The (10-10) face of Zr₂HfN₃ [P-3m1] (slab thickness = 11.2 Å) was studied in PBE, where its DOS within ~0.2 eV of E_F equals 0.373 states/eV per atom.
Within r2SCAN, Sc3InGa2N6 [C2] (remark: doubtful: it includes the strain energy of another functional's geometry) is found to have an alloy formation enthalpy from the C2 parent compounds ScInN₂ and ScGaN₂ of 15.89 meV per atom.
Within PBE, ilmenite-type MgGeO₃ is found to have a theoretical electronic band gap of 3.3 eV. In the lab, MgGeO3 (Pbca) shows an optical gap of 5.68 eV (polycrystal, 295 K, diffuse reflectance).
A (010) film of WRe (about 9 Å thick ({110} on the underlying cubic axes), with Mn for the outermost Re) was studied in PBE, where its theoretical electronic band gap equals 0.0 eV.
A 2D form of WMoNb₂Se₈ was studied in rSCAN (remark: doubtful: it includes the strain energy of another functional's geometry), where its formation energy equals -0.8 eV per atom.
Within PBEsol, the (11-20) face of W₂CSi [P-6m2] (slab thickness = 5.9 Å) is found to have a work function Φ of 4.4 eV.
A neutral H interstitial in Nb₃TaN₄ [P-6m2] (relative to the pure elements, supercell of 24 atoms) was studied in PET-OMat-S (machine-learned potential), where its E_f equals 1.3 eV.
Within PBE+D3(BJ), a neutral Te vacancy (next to 3 Sb) in a sheet of BiSbSeTe2 (35-atom cell, from the pure elements) (remark: doubtful: it includes the strain energy of another functional's geometry) is found to have an E_f of 1.6 eV.
Within MACE-MPA-0 (machine-learned potential), GaIn₄Te₅ [C2/m] is found to have a cell volume per atom of 30 Å³ per atom.
Within PBEsol, VGeH [P-6m2] is found to have a DOS within ~0.4 eV of E_F of 0.427 states/eV per atom.
Within r2SCAN, the (10-11) surface of AlB2-type NbB2 [P6/mmm] (4.2 Å film) is found to have an average distance from each atom to its closest neighbor of 1.906 Å, a slab thickness between the outermost nuclei of 2.659 Å and a shortest interatomic contact of 1.696 Å.
Within SevenNet-0 (machine-learned potential), the (100) face of NbYO₄ [P2₁] (slab thickness = 15.3 Å) is found to have a surface formation energy of 0.9 J m⁻².
A neutral Bi-on-Sn antisite in a sheet of BiSnSbTe₄ (relative to the pure elements, supercell of 28 atoms) was studied in MACE-MPA-0 (machine-learned potential), where its E_f equals 0.1 eV.
A Mo-for-Hf substitution (site 2 of 3) in TaHfCN [P1] (1/6 substitution) was studied in PBEsol, where its energy of substitution equals 2.1 eV.
AlTi [P-6m2] was studied in PBE (remark: doubtful: it includes the strain energy of another functional's geometry), where its formation energy equals -0.2 eV per atom. As measured, AlTi (P4/mmm) has a formation enthalpy of -75 kJ/mol.
Within PBE, Ga₅InP₆ [P3m1] is found to have a formation energy of -0.4 eV per atom.
Within PBEsol, a (100)-oriented slab of IrW (≈11-Å-thick layer) is found to have a cell parameter a of 2.761 Å, a unit-cell parameter b of 4.811 Å, an average distance from each atom to its closest neighbor of 2.655 Å and a thickness excluding van der Waals radii of 8.778 Å.
CdGePAs [R3m] was studied in MACE-MPA-0 (machine-learned potential), where its arithmetic mean of the Voigt and Reuss shear moduli equals 6.68 GPa, its VRH Young's modulus equals 19.16 GPa, its elastic stiffness constant C11 equals 58.81 GPa, its elastic stiffness constant C12 equals 50.59 GPa, its elastic stiffness constant C13 equals 33.70 GPa and its elastic stiffness constant C33 equals 79.44 GPa.
Within EAM (force field), Al₅Ag [C2/m] (remark: without LO-TO splitting) is found to have a highest Γ-point phonon frequency of 293 cm^-1.
The neutral vanadium vacancy in VNbC [P3m1] (relative to the pure elements, supercell of 27 atoms) was studied in PET-MAD-S 1.6 (machine-learned potential), where its E_f equals 4.2 eV.
The (100) surface of Pt3In5Ga [I-4m2] (9.1 Å film) was studied in PET-OMat-S (machine-learned potential), where its surface formation energy equals 0.7 J m⁻².
Within PBE+D3(BJ), skippenite (Bi₂Se₂Te) [R-3m] is found to have a theoretical electronic band gap of 0.5 eV. Experimentally, Bi2Se2Te (alloy, R-3m) has a band gap of 0.25 eV (ARPES at 10-80 K).
Within PBEsol, the (11-20) surface of Al2GaNP2 [P3m1] (5.5 Å film) is found to have an E_vac − E_CBM of 4.8 eV.
monoclinic GaTe [C2/m] was studied in PBE+D3(BJ), where its cell volume per atom equals 30 Å³ per atom. In experiments on it, the volume is 29.94 Å³/atom (diffraction).